PtNi [R-3m], -0.5% biaxial strain in the (11-20) plane / optB86b-vdW / net magnetization 0.48 μB/atom [experimental value: unstrained Ni0.5Pt0.5 (alloy, Fm-3m): saturation moment per atom = 0.22 μB (average moment per atom)]
MgZrFe4 [F-43m] / LDA / net magnetization 0.81 μB/atom
Cs2MoF5 [P4/mmm], under biaxial strain of +0.75% in the (001) plane / r2SCAN+D3(BJ)-ATM (remark: not the ground state) / net magnetization 0.38 μB/atom
Ni2Co3Pd [P-6m2] / LDA+SOC / net magnetization 1.12 μB/atom
Fe2Sn3Si [I4mm] / LAK / net magnetization 0.70 μB/atom
Eu3Bi2 [P-3m1] / HSE12s / net magnetization 4.20 μB/atom
AuFeI4 [I-4], lattice parameters set to AgFeI4 values / TASK / net magnetization 0.83 μB/atom
VPtS3Se [P3m1] / r2SCAN+D3(BJ) / net magnetization 0.17 μB/atom
Co2Ir2Ni [Cm] / r2SCAN / net magnetization 1.12 μB/atom
Ru4NiAu [P4/mmm] / AM05+SOC (remark: doubtful) / net magnetization 0.06 μB/atom
CoNi5 [Cmmm] / vdW-DF2 / net magnetization 0.80 μB/atom
CrCuSe4 [P2/m] / PBEsol / net magnetization 0.00 μB/atom